DFT results

Compound & Symmetry & Case & Method & Volume per atom [Å³/atom] & measured \\
\hline
MnFePd3Ni3 & No. 47 & external pressure of 4.5 GPa & GGA-PBEsol & 12.3 & - \\
W3Mo2N5 & No. 38 & under biaxial strain of +0.8% in the (100) plane & GGA-PBEsol & 10.1 & - \\
ZrTiGe2 & No. 166 & uniaxial strain ε = -1.6% along [0001] & rev-vdW-DF2 & 19.0 & - \\
Pb2HfTiO6 & No. 87 & under biaxial strain of -1.6% in the (001) plane & GGA-PBEsol & 12.6 & - \\
face-centered cubic Mo & - & - & MS2 & 15.7 & Mo (Im-3m): volume = 15.59 Å³/atom (diffraction) \\
MgBi2TiO6 & No. 148 & - & MACE-MPA-0 (machine-learned potential) & 12.8 & - \\
Pr2Ni8As & No. 38 & - & GGA-PBE & 14.9 & - \\
Au3Pd2Cu2Al2 & P3m1 & - & GGA-PBEsol & 14.8 & - \\
HAlO2 & No. 58 & - & GGA-PBEsol & 6.9 & HAlO2 (Pnma): volume = 7.38 Å³/atom (diffraction) \\
Ti2SeS & No. 44 & under biaxial strain of -1.5% in the (100) plane & PET-OMAD-S (machine-learned potential) & 15.1 & - \\
CdZnSSe & No. 156 & uniaxial strain ε = +2.4% along [0001] & GGA-PBEsol & 23.6 & - \\
TiWCP & No. 160 & under biaxial strain of +3.6% in the (10-10) plane & r2SCAN meta-GGA & 13.3 & - \\
zinc-blende InP & F-43m & -2% biaxial strain in the (001) plane & GFN1-xTB (tight binding) & 26.2 & unstrained InP (F-43m): volume = 25.27 Å³/atom (diffraction) \\
TaSiCSn & Pmm2 & - & GGA-PBE & 17.1 & - \\
Gd4B2C3 & No. 55 & - & PBE+U & 18.2 & - \\
kesterite MgCu2SnS4 & - & - & PET-OMAD-S (machine-learned potential) & 20.2 & - \\
CuAl2 & No. 139 & under biaxial strain of +2.4% in the (001) plane & MACE-MPA-0 (machine-learned potential) & 15.0 & unstrained CuAl2 (I4/mcm): volume = 14.96 Å³/atom (diffraction) \\
HfZrN & Pm & - & GGA-PBEsol & 15.4 & - \\
InGaAl2N4 & No. 115 & - & GGA-PBE & 12.1 & - \\
SnWO5 & No. 6 & external pressure of 5 GPa & WC & 12.9 & - \\
CrSb2F12 & No. 2 & - & rev-vdW-DF2 & 13.5 & - \\
In2PAs & No. 115 & - & DFT-LDA & 25.9 & - \\
Ta2Mo4CN5 & P3m1 & -2% biaxial strain in the (0001) plane & MACE-MPA-0 (machine-learned potential) & 10.2 & - \\
face-centered cubic Ag & - & - & GFN1-xTB (tight binding) & 18.9 & volume = 16.87 Å³/atom (diffraction) \\
SiSe2 & No. 72 & uniaxial strain ε = -3.6% along [001] & r2SCAN+D3(BJ) & 27.1 & unstrained SiSe2 (Ibam): volume = 28.28 Å³/atom (diffraction) \\
SnSiTe2F2 & No. 31 & - & rev-vdW-DF2 & 26.8 & - \\
Sr2TiSnO6 & No. 87 & under biaxial strain of -3% in the (100) plane & MACE-MPA-0 (machine-learned potential) & 12.4 & - \\
RuRh & No. 5 & external pressure of 4 GPa & PET-OMAD-S (machine-learned potential) & 13.2 & - \\
Ta2Al3C4 & P63/mmc & - & GGA-PBEsol & 11.1 & - \\
ZrWN2 & No. 187 & external pressure of 7.5 GPa & PET-OMat-S (machine-learned potential) & 10.8 & - \\
Ge3Si3N8 & No. 5 & uniaxial strain ε = +0.8% along [001] & GGA-PBEsol & 10.5 & - \\
Ba2TiPbO6 & No. 123 & - & GGA-PBE & 14.8 & - \\